crystal & space group & system & functional & atomic volume [Å³ per atom] & measured \\
\hline
lutetium aluminum oxide (LuAlO3) & R3m, rhombohedral & - & hybrid DFT (HSE06) & 10 & - \\
In3Ga2As5 & P4/mmm & - & DFT (PBEsol) & 23 & - \\
Cd2HgS2Te & Cm, monoclinic & - & DFT (PBEsol) & 28 & - \\
half-Heusler MgPtSn & - & - & hybrid DFT (HSE06) & 21 & - \\
TiTe2 & Pa-3 & - & r2SCAN+D3(BJ) & 27 & TiTe2 (P-3m1): volume = 26.76 Å³/atom (diffraction) \\
Ag10Au2In3Bi intermetallic & Pmmm, orthorhombic & - & DFT (PBEsol) & 18 & - \\
CmPd3 & Pm-3m, cubic & - & DFT (PBEsol) & 17 & - \\
palladium silver telluride (Pd5Ag2Te) & I4mm, tetragonal & +2.4% [001] uniaxial strain & SevenNet-0 (machine-learned potential) & 17 & - \\
InAl5SbAs5 & P3m1 & at 4 GPa & LAK & 24 & - \\
W & Fd-3m, cubic & +0.75% isotropic strain within the (001) plane & PET-OMat-S (machine-learned potential) & 17 & unstrained W (Im-3m): volume = 15.85 Å³/atom (diffraction) \\
Sn2CuTe2F2 & P-4m2, tetragonal & - & SevenNet-l3i5 (machine-learned potential) & 22 & - \\
Cu2GeTe3 & Imm2, orthorhombic & - & PET-OMAD-S (machine-learned potential) & 26 & - \\
Al6N2P3As & P3m1, trigonal & - & PET-OMat-S (machine-learned potential) & 18 & - \\
La2Mg5Si3 & P4mm & - & DFT (PBEsol) & 22 & - \\
Pt2Pb3 intermetallic & P-3m1, trigonal & - & DFT (PBEsol) & 24 & - \\
Na3NbS2Se2 & Cmm2, orthorhombic & - & DFT (r2SCAN) & 43 & - \\
rock-salt YAs & Fm-3m, cubic & - & DFT (r2SCAN) & 25 & volume = 24.21 Å³/atom (diffraction) \\
cesium copper hafnium selenide (Cs2Cu2HfSe4) & P2, monoclinic & C222 ordered phase, 100% dissimilar pairs & DFT (r2SCAN) & 29 & - \\
Ru6BSi2 & P-62m, hexagonal & - & DFT (r2SCAN) & 12 & - \\
C22H25Br2NO2S2Ge & P-1, triclinic & - & r2SCAN+D3(BJ) & 11 & - \\
potassium cesium iodide (KCs3I4) & Cmmm, orthorhombic & - & DFT (LDA) & 49 & - \\
tungsten nitride (WN) & I41md, tetragonal & - & DFT (PBEsol) & 10 & WN (P-6m2): volume = 10.23 Å³/atom (diffraction) \\
ErSb2O4Cl & P4/mmm & - & MACE-MPA-0 (machine-learned potential) & 15 & - \\
MgNSe3 & R-3, rhombohedral & - & rev-vdW-DF2 & 20 & - \\
ZnMn2TiO6 & R3 & - & hybrid DFT (HSE06) & 10 & - \\
Nb2MoO6 & P-31m & P-31m order with 33% unlike pairs & DFT (r2SCAN) & 11 & - \\
cerium iridium rhodium boride (Ce2IrRh5B2) & I4/mmm, tetragonal & - & DFT (PBEsol) & 15 & - \\
MnTe & F-43m & -0.75% biaxial strain in the (111) plane & DFT (LDA) & 28 & unstrained MnTe (P63/mmc): volume = 25.70 Å³/atom (300 K, diffraction) \\
LaAsO4 & I41/amd, tetragonal & - & DFT (PBEsol) & 15 & - \\
calcium tin chloride (CaSnCl4) & C2/m, monoclinic & +2.4% isotropic strain within the (100) plane & rev-vdW-DF2 & 29 & - \\
RaAgSF & P4/nmm & +1.5% uniaxial strain along [001] & DFT (PBEsol) & 21 & - \\
GeTe & P63/mmc, hexagonal & - & r2SCAN+rVV10 & 27 & GeTe (Fm-3m): volume = 27.16 Å³/atom (diffraction) \\